r2SCAN run on fluorite-type MgF2 [Fm-3m] finished: average volume per atom = 9.8 Å³ per atom [lab value: MgF2 (P42/mnm): volume 10.87 Å³/atom (diffraction)]
LDA run on H [I4/mmm], pressure: 3 GPa finished: lowest zone-center optical phonon frequency (negative if imaginary) = 261.9 cm-1
HISS+SOC run on NaCdIrH6 [F-43m], pressure: 2.5 GPa finished: calculated bandgap = 5.11 eV
PET-MAD-S 1.6 (machine-learned potential) run on Nb3V2Ge [Cmmm] finished: S-wave velocity of the polycrystalline material = 2.197 km s⁻¹, θ_D from elastic constants = 293.7 K